Calculated properties

Ga2AlB3N2P4 (Cm), +1.5% biaxial strain in the (001) plane, other dimensions held / DFT (PBEsol) / energy relative to the unstrained structure: 6.053 meV/atom / average of the two in-plane principal stresses (tension taken as positive): 4.792 GPa
Co7Cu (Fm-3m) / LDA (VWN) / calculated band gap Eg: 0.00 eV
Pt8AgAu (P2/m) / hybrid DFT (HSE06) / volume: 15.5 Å3/atom
ScAgPdIn (I-4m2), fixed ScIrPdIn cell / MACE-MPA-0 (machine-learned potential) / lowest zone-center optical phonon frequency (negative if imaginary): 107.3 cm⁻¹
CdZn2WAs4 (I-42m), on the lattice of MgZn2WAs4 / DFT (LDA) / density of states within about 0.2 eV of the Fermi energy: 0.216 states/eV per atom
KPbIrH6 (P3m1) / PBEsol+SOC / hole effective mass (harmonic mean over directions): 1.179 m_0
GePbSi2C3Sn (Cm) / DFT (PBEsol) / volume: 15.7 Å3/atom
Mg4STe3 (R3m) / PET-OMat-S (machine-learned potential) / elastic stiffness constant C44: 10.57 GPa / ν_VRH: 0.347 / longitudinal wave velocity of the polycrystalline aggregate: 3.988 km/s / aggregate shear-wave velocity VS: 1.929 km/s / Debye temperature from elastic constants: 204.6 K
HfTi3P4 (Pm-3m) / r2SCAN+rVV10+SOC / formation energy from the elements: -1.26 eV per atom
LaAuGa6 (P4/mmm), external pressure of 15 GPa / r2SCAN+SOC / density of states within about 0.2 eV of the Fermi energy: 0.235 states/eV per atom
MnRuNiAl (F-43m) / hybrid DFT (HSE06) / formation energy from the elements: -0.53 eV per atom
2H-WS2 (P63/mmc), +1% uniaxial strain along [1-100] / optB88-vdW / calculated band gap Eg: 0.98 eV [observed: WS2 (P63/mmc): band gap = 1.3 eV (single crystal, p-type)]
TiAu5 (Cmmm), external pressure of 20 GPa / hybrid DFT (HSE06) / volume: 15.7 Å3/atom
BaZn2GaSn (I4mm) / hybrid DFT (HSE06) / calculated band gap Eg: 0.00 eV
M'-lutetium tantalate (P2/c), (100) in-plane biaxial strain of +1.2% / DFT (r2SCAN) / lowest zone-center optical phonon frequency (negative if imaginary): 78.95 cm⁻¹ / mean high-frequency relative permittivity: 4.376 / zero-frequency electronic refractive index (directional average): 2.092 [observed: unstrained LuTaO4 (M'-type fergusonite, P2/a, P2/c): electronic permittivity = 4.18 (ceramic, 300 K, infrared reflectivity fit)]
Ca3Ag2Cu (Cmmm) / DFT (PBEsol) / volume: 23.2 Å3/atom
Ti2Ni2InBi (I-42d) / GW (G₀W₀@r2SCAN) / calculated band gap Eg: 0.75 eV
gallium(II) sulfide (GaS) (R-3m) / DFT (LDA) (remark: doubtful: it includes the strain energy of another functional's geometry) / total-energy difference E − E_R3m: 6.58 meV/atom
RbRhF6 (R-3m) / PBEsol+SOC / net spin moment: 0.25 μ_B/atom
Ir4PdAuZn6 (I4/mmm) / hybrid DFT (HSE06) / volume: 14.0 Å3/atom
Pt2AuMg3 (P4/mmm), external pressure of 3 GPa / DFT (LDA) / density of states within about 0.2 eV of the Fermi energy: 0.229 states/eV per atom
Ni2CuIn (P4/mmm) / DFT (r2SCAN) / lowest zone-center optical phonon frequency (negative if imaginary): 125.1 cm⁻¹ / phonon-limited in-plane resistivity ρab at room temperature: 10.47 μΩ-cm / phonon-limited resistivity along the c axis at room temperature: 5.086 μΩ-cm / λ: 0.124 / mean free path le of conduction electrons at room temperature: 20.97 nm
lanthanum monogermanide (LaGe) (P21/m) / BEEF-vdW / density of states within about 0.4 eV of the Fermi energy: 0.840 states/eV per atom
cubic cadmium telluride, (111) in-plane biaxial strain of +2% / CHGNet 0.3.0+D3(BJ) (machine-learned potential) / volume: 34.5 Å3/atom [observed: unstrained CdTe (F-43m): volume = 34.01 Å³/atom (diffraction)]
V5Ni (P2/m), (001) in-plane biaxial strain of +1% / MEAM (force field) / volume: 13.3 Å3/atom
ScBr2Cl (P1) / r2SCAN+D3(BJ) / lowest zone-center optical phonon frequency (negative if imaginary): 57.55 cm⁻¹
Ta2Mo2S7Se (P3m1) / DFT (r2SCAN) / density of states within about 0.4 eV of the Fermi energy: 0.463 states/eV per atom
TiIrPtAu (Pmmm) / DFT (r2SCAN) / density ρ: 17.17 g/cm3 / nearest-neighbor distance averaged over all atoms: 2.741 angstrom / lattice parameter along the a axis: 3.808 angstrom / unit cell dimension b: 3.944 angstrom / lattice parameter c: 4.069 angstrom / average of the 12 shortest interatomic distances from the Au site: 2.787 angstrom
CoAg3C6P6 (P-31m) / hybrid DFT (HSE06) / calculated band gap Eg: 2.42 eV
GaSb2O4Br (P4/mmm), on the lattice of InSb2O4Br / DFT (r2SCAN) / strong-absorption edge at α = 10 × 10⁴ cm⁻¹: 3.009 eV / reflectance at 589 nm: 21.29 % / index of refraction n for 589 nm light: 2.712 / extinction coefficient k at 589 nm: 0.050 / index of refraction n for 193 nm light: 1.455 / extinction coefficient k at 193 nm: 1.981
MgZn3CdTe5 (P1) / PET-OMat-S (machine-learned potential) / arithmetic mean of the Voigt and Reuss shear moduli: 17.62 GPa / aggregate Young's modulus Y (VRH): 45.93 GPa / maximum zone-centre vibrational frequency of the computational cell: 242.3 cm⁻¹ / enthalpy of mixing ΔH_mix from the I-4 end members MgZn4Te5 and MgCd4Te5: 1.897 meV/atom / ν_VRH: 0.303 / longitudinal wave velocity of the polycrystalline aggregate: 3.507 km/s
In5SnSb3Te (P1) / hybrid DFT (HSE06) / formation energy from the elements: -0.22 eV per atom